Computed values

1. D019 Ir3W: optB86b-vdW density of states within about 0.4 eV of the Fermi level 0.585 states/eV per atom
2. In2Pd4Ca, slab model of the (100) surface, film thickness ~8 Å, plane indexed on the ordered lattice, Tl replacing the outermost In atoms: DFT (LDA) work function 4.3 eV
3. cubic Cu3Ru4O12 (Im-3, cubic): DFT-r2SCAN lattice constant a 7.306 Å
4. Co (Fm-3m), Hf substituting for Co, 1 in 27: PET-OMat-S (machine-learned potential) substitution energy -0.1 eV
5. rhombohedral GaTe (R-3m, rhombohedral): r²SCAN+D3(BJ) volume 30 Å³/atom; vs lab value: GaTe (C2/m): volume 29.94 Å³/atom (diffraction)
6. tetragonal RuSrGe3(100) (I4mm, tetragonal), 8.9 Å thick: DFT-PBEsol surface energy 1.0 J/m2
7. tetragonal In2AgSc3 (P4/mmm, tetragonal): HISS density of states within about 0.2 eV of the Fermi level 0.449 states/eV per atom
8. tetragonal BiCu2La5 (I4/mcm, tetragonal), Pb substituting for Bi, substituted fraction x = 1/4: optB88-vdW density of states within about 0.4 eV of the Fermi level 1.210 states/eV per atom